Computed values

At the LDA (VWN) level, rhombohedral W3Ti (#166) (at the lattice parameters of W3Mo) shows a DOS near E_F (about ±0.2 eV) of 0.871 states/eV per atom and an average Fermi velocity of 4.824 10⁵ m/s. At the PBEsol level, WSe3 (Cmcm) shows a DOS near E_F (about ±0.2 eV) of 0.488 states/eV per atom. At the r2SCAN level, tetragonal HfTa2C3 (#139) shows a DOS near E_F (about ±0.2 eV) of 0.275 states/eV per atom. According to PBEsol, Mn3Pd3AsP2 (P-6) has a DOS near E_F (about ±0.2 eV) of 0.740 states/eV per atom, a spin polarization ratio near the Fermi energy of -23.57 % and a maximum site-projected spin moment of 3.268 μ_B. At the PBE level, orthorhombic SrCdSn2 (#38) shows a DOS near E_F (about ±0.2 eV) of 0.378 states/eV per atom and an average Fermi velocity of 7.034 10⁵ m/s. At the LDA level, hexagonal Ru5Ir (#187) shows a DOS near E_F (about ±0.2 eV) of 0.807 states/eV per atom. According to PBE, tetragonal In3Al (#139) has a DOS near E_F (about ±0.2 eV) of 0.412 states/eV per atom and an average Fermi velocity of 12.10 10⁵ m/s. At the LDA level, a two-dimensional structure of HfVS4 (at the lattice parameters of HfVSe4) shows a DOS near E_F (about ±0.2 eV) of 0.612 states/eV per atom, a spin polarization ratio near the Fermi energy of 97.85 % and a maximum site-projected spin moment of 1.069 μ_B. According to PBEsol, L21 MnRh2Ti has a DOS near E_F (about ±0.2 eV) of 0.337 states/eV per atom, an average Fermi velocity of 3.733 10⁵ m/s, a spin polarization ratio near the Fermi energy of -16.02 % and a maximum site-projected spin moment of 3.656 μ_B. At the WC level, rhombohedral CoAgCu4 (#166) shows a DOS near E_F (about ±0.2 eV) of 0.925 states/eV per atom, a spin polarization ratio near the Fermi energy of -62.82 % and a maximum site-projected spin moment of 1.461 μ_B. According to LDA+SOC, InGaSbCl (P3m1) (at 2 GPa) has a DOS near E_F (about ±0.2 eV) of 0.333 states/eV per atom. At the PBE level, Ru2IrCuAl4 (Pmmm) (+2.25% biaxial strain in the (100) plane) shows a DOS near E_F (about ±0.2 eV) of 0.278 states/eV per atom, a total energy per atom referenced to zero strain of 12.68 meV atom⁻¹ and a direction-averaged in-plane stress σ_ip (positive for tension) of 6.873 GPa. According to PBEsol, tetragonal Li5MoNAs2 (#123) has a DOS near E_F (about ±0.2 eV) of 0.414 states/eV per atom, a G_VRH of 53.51 GPa, a Hill Young's modulus E_H of 130.9 GPa, an elastic stiffness c11 of 120.3 GPa, an elastic stiffness c12 of 48.87 GPa and an elastic stiffness c13 of 28.08 GPa. According to PBE, rhombohedral PbHgSeTe (#160) (under 2 GPa) has a DOS near E_F (about ±0.2 eV) of 0.182 states/eV per atom and an average Fermi velocity of 5.054 10⁵ m/s. According to PBE, tetragonal Nb2CN (#123) ([110], [001] shear strain component = +0.75%) (remark: doubtful: the differences between the cells may be largely numerical noise or rounding) has a DOS near E_F (about ±0.2 eV) of 0.447 states/eV per atom. According to PBEsol, tetragonal VO2 (#136) (at the lattice parameters of SnO2) has a DOS near E_F (about ±0.2 eV) of 1.049 states/eV per atom, a spin polarization ratio near the Fermi energy of 100 % and a maximum site-projected spin moment of 1.031 μ_B. At the r2SCAN+rVV10 level, SnZr2Te6 (P-3m1) (on the lattice of SnPt2Te6) shows a DOS near E_F (about ±0.2 eV) of 0.304 states/eV per atom. According to PBE, tetragonal BaSrMo2O6 (#123) ((001) plane strained biaxially by -3.6%) has a DOS near E_F (about ±0.2 eV) of 0.378 states/eV per atom and a direction-averaged in-plane stress σ_ip (positive for tension) of -16.31 GPa. At the PBE level, HfRh3 (Pm-3m) (at 4 GPa) shows a DOS near E_F (about ±0.2 eV) of 0.874 states/eV per atom and an average Fermi velocity of 4.315 10⁵ m/s. At the rSCAN level, RuNiAl3 (I4mm) (at 7.5 GPa) shows a DOS near E_F (about ±0.2 eV) of 0.296 states/eV per atom. According to PBEsol, orthorhombic Fe4Co (#69) (remark: doubtful) has a DOS near E_F (about ±0.2 eV) of 0.853 states/eV per atom. At the r2SCAN level, Ba2CoMoO6 (Fm-3m) shows a DOS near E_F (about ±0.2 eV) of 0.463 states/eV per atom, a spin polarization ratio near the Fermi energy of -100 % and a maximum site-projected spin moment of 2.645 μ_B. As measured, Ba2CoMoO6 (Fm-3m) has an ordered moment of 2 μB (for Co, 4 K, neutron diffraction). At the rev-vdW-DF2 level, In2GaSeS3 (P3m1) shows a DOS near E_F (about ±0.2 eV) of 0.432 states/eV per atom. According to PW91, a two-dimensional structure of MoReSe4 has a DOS near E_F (about ±0.2 eV) of 0.484 states/eV per atom. According to PBEsol, MAX-phase Mo2GaC has a DOS near E_F (about ±0.2 eV) of 0.558 states/eV per atom. At the PBE level, Rh (under 9 GPa) shows a DOS near E_F (about ±0.2 eV) of 1.218 states/eV per atom and an average Fermi velocity of 6.437 10⁵ m/s. According to PBE, SrCaAl4Si4 (P2/m) (-2% biaxial strain in the (001) plane) (remark: doubtful) has a DOS near E_F (about ±0.2 eV) of 0.097 states/eV per atom. At the PBEsol level, orthorhombic Ti2W (#65) shows a DOS near E_F (about ±0.2 eV) of 1.596 states/eV per atom. According to PBE, monoclinic Au2Ni3Sn2 (#8) (uniaxially strained by -0.8% along [010]) has a DOS near E_F (about ±0.2 eV) of 0.652 states/eV per atom, a total energy per atom referenced to zero strain of 0.255 meV atom⁻¹ and a uniaxial stress (+ tensile, − compressive) of -0.544 GPa. At the PBEsol level, tetragonal Ba2VNbO6 (#123) (uniaxially strained by +1.5% along [001]) shows a DOS near E_F (about ±0.2 eV) of 0.281 states/eV per atom, a spin polarization ratio near the Fermi energy of 37.81 %, a total energy per atom referenced to zero strain of 2.007 meV atom⁻¹ and a uniaxial stress (+ tensile, − compressive) of 3.496 GPa. According to PBEsol, NiAs-type MoN (P63/mmc) has a DOS near E_F (about ±0.2 eV) of 0.790 states/eV per atom. At the PBEsol level, VWO5 (I4mm) (at 20 GPa) shows a DOS near E_F (about ±0.2 eV) of 0.265 states/eV per atom.